Calculated properties

Ti4CoNiAl5 (space group Pm), -3% biaxial strain in the (010) plane, other dimensions held by BLYP => density of states within about 0.4 eV of the Fermi energy 0.599 states/eV per atom
GaSiP (space group R3m) by r²SCAN => S-wave velocity of the polycrystalline material 4.158 km s⁻¹, Debye temperature from elastic constants 502.9 K
In5CuPd4 (space group P3m1) by DFT-LDA => density of states within about 0.2 eV of the Fermi energy 0.442 states/eV per atom
Cu3IrCd8 (space group Pm-3m), on the lattice of Cu3IrIn8 by GGA-PBEsol => K_0 60 GPa
PbS2O8 (space group C2/m) by r²SCAN (remark: doubtful) => hole effective mass (harmonic mean over directions) 4.590 m0
C5H4N2O3S2 (space group P-1), 1.5 GPa by rVV10 => mean atomic volume 10 Å^3/atom; vs measured: C5H4N2O3S2 (P-1) at ambient pressure: volume 11.38 Å³/atom (293 K, diffraction)
PbCoNi2 (space group F-43m) by GGA-PBEsol => mean atomic volume 13 Å^3/atom
RbLaSe2 (space group R-3m) by WC => electron effective mass 0.62 m0